First-principles data

Formula; Symmetry; System; Functional; Remark; Ionization energy [eV]; experimental value
ordered Mg0.5Cd0.5Se; P63mc; (10-10) surface, thickness t = 11.2 Å; RPBE; -; 5.66; -
ordered Ga0.5Al0.5P; R3m; (11-20) surface, thickness t = 7.7 Å; HSEsol; -; 6.07; -
HfZrO4; Pmmn; (010) surface, 7.2 Å film; HSE03; -; 6.89; -
AgInS2; Pna21; (010) surface, thickness t = 16.3 Å; DFT (LDA); -; 5.97; -
β-PbO; Pbcm; sheet, 2 layers; DFT (LDA); -; 5.07; -
RbTiPBr2; P-6m2; (11-20) surface, 6.3 Å film; DFT-PBEsol; -; 4.62; -
TiO2; Pnma; (001) surface, 18.1 Å film; DFT-r2SCAN; -; 6.91; TiO2 (P42/mnm): ionisation energy 7.36 eV (single crystal, (001) face, photoelectron spectroscopy)
ilmenite-type MgGeO3; R-3; (0001) surface, thickness t = 9.2 Å; DFT-PBEsol; -; 5.85; -
NbSeSI2; -; 2D form; DFT-r2SCAN; -; 5.39; -
WSeTe; -; neutral missing Te atom in a sheet, 36-atom supercell; DFT-r2SCAN; doubtful; 5.52; -
ordered Sn0.5Ge0.5Te; -; 2D form; DFT-PBE; doubtful; 4.42; -
ordered GeS0.5Se0.5; P21/m; 2D form, 2-layer-thick film; DFT-r2SCAN; -; 4.82; GeS0.5Se0.5 (alloy, Pnma): ionisation energy 5.6 eV (XPS)